DFT results

Q: What does HSE06 hybrid DFT give for BeAg2GeTe3Se (space group P1, triclinic) (biaxial ε_∥ = +3%, (001) plane)?
A: The calculated smallest direct gap is 1.288 eV, the ΔE vs. the undeformed cell is 7.627 meV per atom and the avg. in-plane stress (+ = tension) is 1.454 GPa.

Q: What does M08-SO give for B2NP (space group I-42d, tetragonal) (at 1.5 GPa)?
A: The calculated smallest direct gap is 5.847 eV.

Task: estimate the AM05 result for RbIBr2 (space group R-3m, rhombohedral) (keeping the CsIBr2 lattice).
Answer: calculated smallest direct gap 1.919 eV

Task: estimate the HSE06 hybrid DFT result for V2MoO8 (space group Cmm2) (+2% uniaxial strain along [001]) (remark: doubtful: it relaxed to a cell whose proportions differ from the given one's by over 8%).
Answer: calculated smallest direct gap 3.130 eV, ΔE vs. the undeformed cell 0.113 meV per atom and σ (uniaxial, tension positive) 0.079 GPa

Task: estimate the HSE06+D3 result for HgAlSBr (space group P3m1, trigonal).
Answer: calculated smallest direct gap 2.620 eV

Task: estimate the TASK result for KNa2CaH5 (space group Immm, orthorhombic).
Answer: calculated smallest direct gap 5.364 eV

Q: What does HSE06 hybrid DFT give for MgZnSSe (space group R3m, rhombohedral) (biaxial ε_∥ = -0.8%, (10-10) plane)?
A: The calculated smallest direct gap is 3.056 eV.

Task: estimate the HSE06 hybrid DFT result for Ga2NP (space group Pmm2, orthorhombic).
Answer: calculated smallest direct gap 0.235 eV

Task: estimate the HSE06 hybrid DFT result for Fr2AgAsCl6 (space group Fm-3m, cubic) (biaxial ε_∥ = -2.4%, (001) plane).
Answer: calculated smallest direct gap 3.172 eV

Task: estimate the r2SCANh result for CdZnSSe (space group R3m, rhombohedral).
Answer: calculated smallest direct gap 1.851 eV
In the lab, Cd0.5Zn0.5S0.5Se0.5 (wurtzite, P63mc) shows a band gap of 2.43 eV (film, 300 K, optical transmission).

Task: estimate the mBJ result for InHCl2 (space group R-3m, rhombohedral).
Answer: calculated smallest direct gap 4.550 eV

Q: What does HSE03 give for GeSi7 (space group I-42m) (+2% biaxial strain in the (001) plane)?
A: The calculated smallest direct gap is 0.809 eV.

Task: estimate the LC-ωPBE result for Mg2Si (space group Fm-3m) (+1% biaxial strain in the (001) plane).
Answer: calculated smallest direct gap 6.757 eV
As measured, unstrained Mg2Si (fluorite, Fm-3m) has a smallest direct gap of 2.1 eV (Γ15 to Γ1 transition, from optical spectra).

Q: What does mBEEF give for Ge5Si3 (space group Cm) (+2% biaxial strain in the (010) plane)?
A: The calculated smallest direct gap is 1.087 eV.

Q: What does DD-PBE0 give for Cd2BeS2Te (space group I-4m2)?
A: The calculated smallest direct gap is 1.790 eV.

Task: estimate the HSE06 hybrid DFT result for half-Heusler ZrRhBi (biaxial ε_∥ = +1%, (001) plane).
Answer: calculated smallest direct gap 1.570 eV

Task: estimate the r2SCAN meta-GGA result for TiO2 (space group Pna21) (+2% uniaxial strain along [010], other dimensions held).
Answer: calculated smallest direct gap 3.680 eV
Experiment gives unstrained TiO2 (anatase, I41/amd) a smallest direct gap of 3.5 eV.

Q: What does DFT-LDA give for CsK2ScP2O8 (space group P-3m1, trigonal) (+2.4% uniaxial strain parallel to [11-20])?
A: The calculated smallest direct gap is 4.070 eV.

Task: estimate the r2SCAN meta-GGA result for TiSi2C3 (space group P3m1) (at 5 GPa).
Answer: calculated smallest direct gap 1.500 eV

Q: What does evGW0@r2SCAN give for SnSi3 (space group P-4m2)?
A: The calculated smallest direct gap is 1.053 eV.

Q: What does HSE03 give for LiTl2AlCl6 (space group Fm-3m, cubic)?
A: The calculated smallest direct gap is 5.073 eV.

Q: What does GW (G0W0@HSE06) give for BeZn3SeTe3 (space group R3m)?
A: The calculated smallest direct gap is 2.404 eV.

Task: estimate the PBEsol+SOC result for spinel ZnGa2O4 (space group Fd-3m, cubic).
Answer: calculated smallest direct gap 2.731 eV

Q: What does HISS give for MgCd2Hg2Se5 (space group I-4m2, tetragonal)?
A: The calculated smallest direct gap is 1.311 eV, the directionally averaged hole effective mass (harmonic mean) is 0.299 m_0, the G_Hill is 17.75 GPa, the VRH-averaged elastic modulus E is 48.02 GPa, the single-crystal elastic constant C11 is 83.92 GPa and the single-crystal elastic constant C12 is 32.39 GPa.

Task: estimate the MS1 result for CuGaC4N4 (space group P-43m, cubic).
Answer: calculated smallest direct gap 3.432 eV

Task: estimate the r2SCAN meta-GGA result for AlBAs2 (space group P-4m2) (+1.6% uniaxial strain along [001], other dimensions held).
Answer: calculated smallest direct gap 1.024 eV

Task: estimate the HSE06 hybrid DFT result for In4GaAs4Sb (space group I-4m2, tetragonal) (biaxial ε_∥ = +1.5%, (001) plane).
Answer: calculated smallest direct gap 0.187 eV, ΔE vs. the undeformed cell 3.227 meV per atom and avg. in-plane stress (+ = tension) 1.190 GPa

Task: estimate the HSE06 hybrid DFT result for Ba2SrO3 (space group Immm, orthorhombic).
Answer: calculated smallest direct gap 3.541 eV

Task: estimate the HSE06 hybrid DFT result for Mg2GeO4 (space group Imma) (+2% uniaxial strain along [001], other dimensions held).
Answer: calculated smallest direct gap 4.891 eV, ΔE vs. the undeformed cell 2.895 meV per atom and σ (uniaxial, tension positive) 4.406 GPa
Experiment gives Mg2GeO4 (spinel, Fd-3m) an optical gap of 5.1 eV (film, spectroscopic ellipsometry).

Task: estimate the r2SCAN+D3(BJ) result for B2Cl3I3 (space group Pm) (at 1.5 GPa).
Answer: calculated smallest direct gap 3.207 eV

Q: What does HISS+SOC give for Rb2InAsI6 (space group R3, rhombohedral) (at 1 GPa) (remark: doubtful: the k-points may have missed a band edge, or a crossing of bands)?
A: The calculated smallest direct gap is 0.294 eV.

Q: What does PBEsol+D3(BJ) give for AlB4N5 (space group Imm2, orthorhombic) (biaxial ε_∥ = +2%, (001) plane)?
A: The calculated smallest direct gap is 3.080 eV.